With PBEsol, we obtain for monoclinic Ta₄Co₆RhCu in Cm ((100) biaxial strain, ε = -2.4%) a density of electronic states g(E) within roughly 0.4 eV on either side of the Fermi level of 1.224 states/eV per atom, an electron spin polarization in an energy window around EF of -8.50 %, a largest atomic spin magnetic moment of 0.913 μB, a ΔE vs. the undeformed cell of 21.80 meV atom⁻¹ and a mean in-plane normal stress in the tension-positive convention of -11.77 GPa.
Calculations on monoclinic ordered SnS₀.₇₅Se₁.₂₅ in Cm with r²SCAN+D3(BJ)-ATM (remark: doubtful) yield an electron band mass of 0.31 m_e.
Calculations on tetragonal SrTi₂ZrO₆ in P4/mmm (P = 8 GPa) with PBEsol yield a volumetric strain of -3.699 %.
With SevenNet-l3i5 (machine-learned potential), we obtain for a sheet of GeS2 (remark: without LO-TO splitting) a highest optical phonon frequency at Γ of 411 cm^-1.
Calculations on monoclinic ZrGeSi₂O₈ in C2/m with PBEsol yield a bulk modulus of 253 GPa.
With MEAM (force field), we obtain for hexagonal LiMg in P6̄m2 (+1.5% biaxial strain parallel to (101̄0), zero out-of-plane strain) (remark: without LO-TO splitting) a highest optical phonon frequency at Γ of 216 cm^-1.
Calculations on cubic CsGeCl₃ (caesium germanium chloride) in Pm3̄m (lattice parameters set to CsGeBr₃ values) with AM05 yield a hole effective mass (harmonic mean over directions) of 0.165 m_e, a modulus of rigidity (Hill average) of 10.14 GPa, a VRH-averaged elastic modulus E of 24.36 GPa, an elastic constant C11 of 28.07 GPa and an elastic constant C12 of 6.39 GPa.
Calculations on hexagonal BaPtIn in P6̄m2 with PET-MAD-S 1.6 (machine-learned potential) (remark: without LO-TO splitting) yield a highest optical phonon frequency at Γ of 158 cm^-1.
Calculations on tetragonal Gd₂SiMoO₈ in I4̄ ((001) biaxial strain, ε = -1.5%) with PBEsol yield a calculated bandgap energy of 2.32 eV.
With PBEsol, we obtain for tetragonal Sr₂AgTlO₄ in P4/mmm (remark: doubtful: it includes the strain energy of another functional's geometry) a ΔEf of -1.47 eV/atom.
Calculations on rhombohedral ordered Sn₀.₄₃₇₅Si₀.₅₆₂₅ in R3m (-4.5% biaxial strain parallel to (0001), zero out-of-plane strain) with LDA yield a ΔE vs. the undeformed cell of 55.79 meV atom⁻¹ and a mean in-plane normal stress in the tension-positive convention of -8.522 GPa.
With r2SCAN, we obtain for PtPdSi2 in Pmc21 (+2.4% biaxial strain in the (010) plane) an atomic volume of 15.3 Å³/atom.
Experiment gives LaGaO3 (R-3c) a volume of 11.91 Å³/atom (diffraction). Calculations on rhombohedral perovskite lanthanum gallium oxide with PBEsol yield an atomic volume of 11.7 Å³/atom.
With r²SCAN+rVV10, we obtain for La2RuAl8 in P4/mmm (remark: doubtful: it includes the strain energy of another functional's geometry) a ΔEf of -0.41 eV/atom.
With PBEsol, we obtain for monoclinic ordered Ge₁.₅Si₁.₅N₄ in Pm ((001) biaxial strain, ε = +1.5%) a hole effective mass (harmonic mean over directions) of 1.178 m_e, a ΔE vs. the undeformed cell of 6.114 meV atom⁻¹ and a mean in-plane normal stress in the tension-positive convention of 5.763 GPa.
With WC, we obtain for D03 Fe3Ga in Fm-3m a net magnetic moment μ of 1.45 μB/atom.